Y₂Ge₂O₇ [P2₁/c] | HSE06 | theoretical smallest direct gap 5.79 eV | theoretical E_g (with SOC) 5.74 eV
MgBeSe2 [I-42d] | HSE06 | theoretical smallest direct gap 3.65 eV | density 3.72 g/cc | energy above the lowest-energy combination of other phases 45 meV per atom
ordered Sn₀.₂Ge₀.₈Te₀.₈Se₀.₂ [R3m] | HSE06+D3 | theoretical smallest direct gap 0.77 eV | density 6.32 g/cc | energy above the lowest-energy combination of other phases 13 meV per atom
CoScTe [F4̄3m] | HSE06 | theoretical smallest direct gap 1.71 eV
CdSnI₄ [R3̄m] | HSE06+D3 | theoretical smallest direct gap 2.49 eV | theoretical E_g (with SOC) 2.05 eV | density 5.64 g/cc | energy above the lowest-energy combination of other phases 10 meV per atom
CaLaMgSbO₆ [P2₁] | r2SCANh | theoretical smallest direct gap 5.64 eV | density 5.71 g/cc
stannite Cu₂ZnGeS₄ [I4̄2m] | HSE06 | theoretical smallest direct gap 1.71 eV | theoretical E_g (with SOC) 1.69 eV | density 4.32 g/cc | energy above the lowest-energy combination of other phases 6 meV per atom; vs experiment: band gap = 2.25 eV (stannite, 300 K, direct), density = 4.354 g/cm³ (stannite, 300 K, X-ray)
ZnMnF₆ [R3̄] | HSE06 | theoretical smallest direct gap 4.85 eV
Al₂SiTe [I4̄2d] | HSE06 | theoretical smallest direct gap 1.59 eV | theoretical E_g (with SOC) 1.47 eV
Cd₂BeTe₃ [Cmc2₁] | HSE06 | theoretical smallest direct gap 2.25 eV | theoretical E_g (with SOC) 1.95 eV
RbGe [I4₁/acd] | HSE06 | theoretical smallest direct gap 1.77 eV
rutile-type ZrO₂ | HSE06 | theoretical smallest direct gap 5.28 eV | theoretical E_g (with SOC) 5.24 eV | density 5.35 g/cc | energy above the lowest-energy combination of other phases 51 meV per atom; vs experiment: ZrO2 (monoclinic, P21/c): smallest direct gap = 5.3 eV (electron energy loss spectroscopy); ZrO2 (phase not stated): band gap = 5.8 eV, density = 6 g/cm³ (commercial gauge block ceramic)
Cs₆Ni₅F₁₆ [Cmce] | HSE06 | theoretical smallest direct gap 6.22 eV
wurtzite SiC | HSE06 | theoretical smallest direct gap 5.05 eV; vs experiment: SiC (cubic, F-43m): smallest direct gap = 6.0 eV (300 K)
Li₂C₂ [Immm] | HSE06 | theoretical smallest direct gap 4.76 eV | density 1.36 g/cc | energy above the lowest-energy combination of other phases 24 meV per atom; vs experiment: density = 1.31 g/cm³ (orthorhombic, X-ray)
Cu₂TcBr₆ [P2₁/c] | HSE06 | theoretical smallest direct gap 1.58 eV
RbLuZnSe3 [Cmcm] | r2SCANh | theoretical smallest direct gap 3.23 eV | theoretical E_g (with SOC) 3.12 eV | density 5.56 g/cc | energy above the lowest-energy combination of other phases -10 meV per atom
BeGeP2 [I-42d] | HSE06+D3 | theoretical smallest direct gap 1.81 eV | density 3.56 g/cc | energy above the lowest-energy combination of other phases -38 meV per atom
Zn2AlO2N [Cmc21] | r²SCAN | theoretical smallest direct gap 2.30 eV
ZnAuF₅ [P1̄] | HSE06 | theoretical smallest direct gap 4.15 eV
Ca₂TiO₄ [Pbam] | HSE06 | theoretical smallest direct gap 4.33 eV
ScAl(BO₃)₂ [R3̄] | HSE06 | theoretical smallest direct gap 6.76 eV | density 3.53 g/cc | energy above the lowest-energy combination of other phases 14 meV per atom
Ba₅In₄Te₄S₇ [Imm2] | HSE06 | theoretical smallest direct gap 2.09 eV | density 4.84 g/cc | energy above the lowest-energy combination of other phases -9 meV per atom; vs experiment: band gap = 2.13 eV (optical absorption edge)
Mg₂AsN₃ [Cmc2₁] | HSE06 | theoretical smallest direct gap 4.29 eV | theoretical E_g (with SOC) 4.16 eV | density 3.85 g/cc | energy above the lowest-energy combination of other phases -87 meV per atom
Cd2ZnS3 [Imm2] | r²SCAN | theoretical smallest direct gap 1.77 eV
As₂S₃O₁₂ [P2₁/c] | HSE06+D3 | theoretical smallest direct gap 6.61 eV | density 3.10 g/cc | energy above the lowest-energy combination of other phases -17 meV per atom
P2Te2O9 [Cc] | r2SCAN+rVV10 | theoretical smallest direct gap 4.30 eV; vs experiment: band gap = 4.3 eV
Cu2HgGeTeSe3 [Cm] | HSE06 | theoretical smallest direct gap 0.48 eV | density 6.41 g/cc | energy above the lowest-energy combination of other phases 16 meV per atom
TlInS₂-III | HSE06 | theoretical smallest direct gap 2.02 eV | theoretical E_g (with SOC) 0.75 eV; vs experiment: TlInS2 (C2/c): band gap = 2.2 eV (indirect); TlInS2 (monoclinic layered, C2/c): smallest direct gap = 2.28 eV (300 K, optical measurements)
ZnCN₂ [P4₂/mmc] | HSE06 | theoretical smallest direct gap 4.07 eV | density 2.23 g/cc | energy above the lowest-energy combination of other phases 55 meV per atom
Cd2Sn2SbP3 [C2] | HSE06 | theoretical smallest direct gap 0.80 eV
pyrophyllite dehydroxylate (Al₂Si₄O₁₁) | HSE06 | theoretical smallest direct gap 6.12 eV